DFT results

* La2ScInO6 in P21/c: MACE-MPA-0 (machine-learned potential) E_form -3.19 eV/atom
* (110)-oriented CNZr₂ surface in P4/mmm, No. 123, slab thickness = 9.3 Å: WC (remark: doubtful: it includes the strain energy of another functional's geometry) specific surface energy 1.61 J/m2
* Pb4HfZrTi2O12 in Imm2: revPBE directionally averaged hole effective mass (harmonic mean) 0.600 mₑ
* (110)-oriented lithium zinc nitride surface in F-43m, No. 216, slab thickness = 5.2 Å: DFT (PBE) theoretical VBM–CBM gap 0.67 eV [measured: bulk LiZnN (F-43m): band gap = 1.91 eV (at an unstated temperature)]